First-principles data

formula & space group & system & functional & remark & result & experiment \\
\hline
rock-salt HfN & Fm-3m & neutral N interstitial, 32-atom cell & PW91 & - & density of states within about 0.4 eV of the Fermi level 0.290 states/eV per atom & - \\
orthorhombic germanium(II) selenide & - & sheet, 1 layer & RPBE & - & electron affinity 3.26 eV & GeSe (Pnma): electron affinity 4.27 eV (ionisation energy less the band gap) \\
Au5CuSn6 & No. 12 & gold-site gallium (site 1 of 3), 1 in 15 & PBE+D3 & doubtful: it includes the strain energy of another functional's geometry & substitution energy 0.17 eV & - \\
Ag2CuSn & No. 31 & (100) slab, 9.2 Å film & LDA & - & work function 4.85 eV & - \\
Ge2Sn3 & No. 12 & - & r2SCAN & - & density of states within about 0.4 eV of the Fermi level 0.052 states/eV per atom & - \\
C & Fmmm & sheet, 5 layers & SCC-DFTB+LJ (tight binding) & - & calculated band gap 0.00 eV & C (graphene, P6/mmm): band gap 0.26 eV (film, epitaxial monolayer on SiC, substrate-induced gap) \\
InAl2N3 & - & (11-20) film, about 10 Å thick (on the ordered crystal's own axes), with Y for the outermost In & HSE06@PBE & - & ionization energy 4.80 eV & - \\
SrZrO2 & No. 160 & (11-20) slab, 7.3 Å film & PBEsol & - & surface energy 0.48 J/m2 & - \\
NbReSi & No. 157 & silicon-site aluminum (6-fold site), 1 in 9 & PBE & - & substitution energy 0.77 eV & - \\
MgZnGe2O6 & No. 146 & neutral zinc monovacancy, 40-atom cell, from the pure elements & PBEsol & - & formation energy 6.04 eV & - \\
MgY2S4 & No. 141 & yttrium-site titanium, 1 in 8 & PET-OMat-S+D3(BJ) (machine-learned potential) & - & substitution energy 2.45 eV & - \\
Ge3SiO8 & C2/m & Al substituting for Si, 1 in 4 & PBEsol & - & substitution energy 1.01 eV & - \\
CoV2Se4 & No. 12 & (010) slab, 8.3 Å film & LDA & doubtful: it includes the strain energy of another functional's geometry & surface energy 1.03 J/m2 & - \\
Cu2Hf3Zr & Cm & - & PBEsol & - & mean distance from Zr to its 4 nearest neighbours 2.801 Å; mean distance from Hf to its 4 nearest neighbours 2.757 Å & - \\
ScInGa2O6 & No. 164 & oxygen-site fluorine (next to 1 Ga and 3 Sc), 1 in 18 & PBE & - & lattice constant a 3.359 Å; lattice constant c 12.17 Å; mean distance from the doped site to its 4 nearest neighbours 2.274 Å; change in volume per atom 2.072 % & - \\
Sr2ZrRuO6 & No. 87 & oxygen-site nitrogen (6-fold site), 16.7% N & BLYP & - & density of states within about 0.4 eV of the Fermi level 0.380 states/eV per atom; spin polarisation near the Fermi level 18.80 %; net spin moment of the cell 1.898 μB; largest spin moment on one atom 1.019 μB & - \\
ZrTi2GeO8 & No. 6 & - & r2SCAN & - & lattice constant a 6.000 Å; lattice constant b 3.781 Å; lattice constant c 9.090 Å; density 3.122 g/cm³; mean distance to the nearest neighbour 1.837 Å; β of the conventional cell 91.68 ° & - \\
epsilon-Fe2N-type tungsten hemicarbide & - & carbon-site boron (site 2 of 2), 1 in 9 & PET-OMAD-S (machine-learned potential) & - & substitution energy -0.15 eV & - \\
magnesium metastannate (MgSnO3) & - & (0001) film, about 10 Å thick, with Cd for the outermost Mg & GLLB-SC & - & calculated band gap 4.36 eV & - \\
GeSi2N4 & No. 11 & (100) slab, 13.5 Å film & LDA & - & electron affinity 6.37 eV & - \\
Mg6CdZnO8 & P2/m & neutral Mg vacancy (site 4 of 4), 32-atom cell & WC & - & net spin moment of the cell 1.998 μB; largest spin moment on one atom 0.245 μB & - \\
NbO2 & I41/a & neutral H interstitial, 24-atom cell, O-rich & MACE-MPA-0 (machine-learned potential) & - & formation energy 0.64 eV & - \\
Zn5In & No. 155 & zinc-site gallium (9-fold site), 1 in 20 & MACE-MPA-0 (machine-learned potential) & - & substitution energy 0.08 eV & - \\
indium mononitride (InN) & - & (110) film, about 8 Å thick, with Ga for the outermost In & PBE & - & density of states within about 0.2 eV of the Fermi level 0.282 states/eV per atom & - \\